We ran HISS+SOC on KMg4Sb3 (P4/mmm) (at 2 GPa) and found that its computed band gap is 1.14 eV.
When Ag2H6N2IBr (Pm) is calculated with HSE06, the computed band gap is 3.31 eV.
When ZnMg3S2Se2 (C2) is calculated with SG4, the computed band gap is 2.45 eV.
When ordered MgSb0.5As1.5 (C2) is calculated with HSE12s, the computed band gap is 1.48 eV.
We ran rVV10 on AuAgTa2Zr2 (P4mm) and found that its computed band gap is 0.00 eV.
When Ga2MgGeN4 (I-4) is calculated with AM05, the computed band gap is 1.90 eV.
We ran GW (G0W0 from PBE) on Zn2CdS3 (I-4m2) ((001) biaxial strain, ε = +3%) and found that its computed band gap is 2.52 eV.
We ran r²SCAN+rVV10+SOC on Mg2Zn3S2Se3 (R3m) and found that its computed band gap is 2.10 eV.
We ran HSE06 on B2 RuAl (Pm-3m) and found that its computed band gap is 0.00 eV. In experiments on it, the band gap is 0 eV (metallic, no gap).
When Cd3BeSeTe3 (P3m1) is calculated with HSE06, the computed band gap is 1.43 eV.
We ran r2SCAN on InTi3C (Cmmm) (lattice fixed to that of Ti3InN) and found that its computed band gap is 0.00 eV.
When AlNi2AgO4 (I-42m) (biaxially strained by +2.4% in the (110) plane, cell otherwise fixed) is calculated with PBEsol+U, the computed band gap is 0.00 eV.